{"compound": "MnZr3N4", "space_group": "Pm-3m, No. 221", "method": "r²SCAN", "largest atomic moment [μB]": 4.00, "magnetisation [T]": 0.00, "size of the spin polarisation at Fermi level [%]": 0.0, "lead of parallel spins over the best other order [meV per magnetic atom]": -8.7}
{"compound": "Co2F6·3H2O", "space_group": "Cm", "method": "r2SCAN+rVV10", "largest atomic moment [μB]": 3.03, "magnetisation [T]": 0.00, "lead of parallel spins over the best other order [meV per magnetic atom]": -261}
{"compound": "LaCo2Al3", "space_group": "Cmcm, No. 63", "method": "r²SCAN", "largest atomic moment [μB]": 1.26, "magnetisation [T]": 0.00, "size of the spin polarisation at Fermi level [%]": 0.0, "lead of parallel spins over the best other order [meV per magnetic atom]": -21}
{"compound": "LuFe2SiC", "space_group": "Cmcm, No. 63", "method": "r²SCAN", "largest atomic moment [μB]": 1.73, "magnetisation [T]": 0.00, "size of the spin polarisation at Fermi level [%]": 0.0, "lead of parallel spins over the best other order [meV per magnetic atom]": -99}
{"compound": "FeRhO3", "space_group": "P63/mmc, No. 194", "method": "r2SCAN+U", "largest atomic moment [μB]": 3.72, "magnetisation [T]": 0.00, "lead of parallel spins over the best other order [meV per magnetic atom]": -262}
{"compound": "Fe3TiO6", "space_group": "P1", "method": "r2SCAN+U", "largest atomic moment [μB]": 3.91, "magnetisation [T]": 0.45, "lead of parallel spins over the best other order [meV per magnetic atom]": -126}
{"compound": "MoMn2Ga2", "space_group": "I4/mmm, No. 139", "method": "r²SCAN", "largest atomic moment [μB]": 3.54, "magnetisation [T]": 0.00, "size of the spin polarisation at Fermi level [%]": 0.0, "lead of parallel spins over the best other order [meV per magnetic atom]": -38}
{"compound": "PaPo2", "space_group": "P4/nmm", "method": "r2SCAN+rVV10", "remark": "the magnetic order is undecided", "largest atomic moment [μB]": 1.55, "magnetisation [T]": 0.20, "size of the spin polarisation at Fermi level [%]": 79, "lead of parallel spins over the best other order [meV per magnetic atom]": 0.9}
{"compound": "Co3Rh4Ga", "space_group": "Im-3m, No. 229", "method": "r²SCAN", "largest atomic moment [μB]": 2.32, "magnetisation [T]": 1.08, "size of the spin polarisation at Fermi level [%]": 71, "lead of parallel spins over the best other order [meV per magnetic atom]": 94}
{"compound": "D03 V3Al", "method": "GGA-PBE", "largest atomic moment [μB]": 1.32, "magnetisation [T]": 0.00, "size of the spin polarisation at Fermi level [%]": 0.0, "lead of parallel spins over the best other order [meV per magnetic atom]": -61}
{"compound": "Mn8Ir9Ga2", "space_group": "P4mm", "method": "r²SCAN", "largest atomic moment [μB]": 3.80, "magnetisation [T]": 0.00, "size of the spin polarisation at Fermi level [%]": 0.0, "lead of parallel spins over the best other order [meV per magnetic atom]": -78.6}
{"compound": "Mn4AsBr5", "space_group": "C2, No. 5", "method": "r2SCAN+U+rVV10", "largest atomic moment [μB]": 4.36, "magnetisation [T]": 0.00, "lead of parallel spins over the best other order [meV per magnetic atom]": -50}
{"compound": "NaMn3Ru3P4", "space_group": "P-6m2, No. 187", "method": "GGA-PBE", "largest atomic moment [μB]": 2.50, "magnetisation [T]": 0.00, "size of the spin polarisation at Fermi level [%]": 0.0, "lead of parallel spins over the best other order [meV per magnetic atom]": -24}
{"compound": "Cs2CrSe2", "space_group": "Ibam, No. 72", "method": "GGA-PBE", "largest atomic moment [μB]": 3.16, "magnetisation [T]": 0.00, "lead of parallel spins over the best other order [meV per magnetic atom]": -39}
{"compound": "niobium triiodide", "space_group": "C2/m, No. 12", "method": "r2SCAN+rVV10", "largest atomic moment [μB]": 1.14, "magnetisation [T]": 0.00, "lead of parallel spins over the best other order [meV per magnetic atom]": -45}
{"compound": "LiMnAsO4", "space_group": "Cmcm", "method": "r2SCAN+U", "largest atomic moment [μB]": 4.24, "magnetisation [T]": 0.00, "lead of parallel spins over the best other order [meV per magnetic atom]": -16}
{"compound": "KCuCl2F", "space_group": "I4/mcm, No. 140", "method": "r²SCAN", "largest atomic moment [μB]": 0.61, "magnetisation [T]": 0.00, "lead of parallel spins over the best other order [meV per magnetic atom]": -111}
{"compound": "MgNiTc2O6", "space_group": "R3, No. 146", "method": "r2SCAN+U", "largest atomic moment [μB]": 1.64, "magnetisation [T]": 0.00, "lead of parallel spins over the best other order [meV per magnetic atom]": -154.6}
{"compound": "CsCu(OH)3", "space_group": "Cmcm, No. 63", "method": "r²SCAN", "largest atomic moment [μB]": 0.65, "magnetisation [T]": 0.00, "lead of parallel spins over the best other order [meV per magnetic atom]": -35}
{"compound": "Sr4Fe4O11", "space_group": "Cmmm", "method": "r2SCAN+U", "largest atomic moment [μB]": 3.84, "magnetisation [T]": 0.00, "lead of parallel spins over the best other order [meV per magnetic atom]": -119, "experiment": "ordered moment 3.55 μB (orthorhombic oxygen-vacancy-ordered perovskite, powder, for Fe, neutron diffraction)"}
{"compound": "Na5Co2S4Br", "space_group": "I4mm, No. 107", "method": "r²SCAN", "largest atomic moment [μB]": 2.27, "magnetisation [T]": 0.00, "lead of parallel spins over the best other order [meV per magnetic atom]": -135}
{"compound": "orthorhombic sodium manganese dioxide", "method": "r2SCAN+rVV10", "largest atomic moment [μB]": 3.21, "magnetisation [T]": 0.00, "lead of parallel spins over the best other order [meV per magnetic atom]": -71, "experiment": "NaMnO2 (C2/m): ordered moment 2.92 μB (for Mn, neutron powder diffraction)"}
{"compound": "iron trifluoride", "space_group": "P63/mmc, No. 194", "method": "r2SCAN+U", "largest atomic moment [μB]": 4.06, "magnetisation [T]": 0.00, "lead of parallel spins over the best other order [meV per magnetic atom]": -181.7, "experiment": "FeF3 (R-3c): saturation magnetisation 0.004 T (300 K, weak ferromagnetic moment); FeF3 (pyrochlore, Fd-3m): ordered moment 3.32 μB (for Fe, neutron diffraction)"}
{"compound": "MnVO4", "space_group": "Cmmm", "method": "r2SCAN+U", "largest atomic moment [μB]": 2.75, "magnetisation [T]": 0.81, "size of the spin polarisation at Fermi level [%]": 100, "lead of parallel spins over the best other order [meV per magnetic atom]": 10}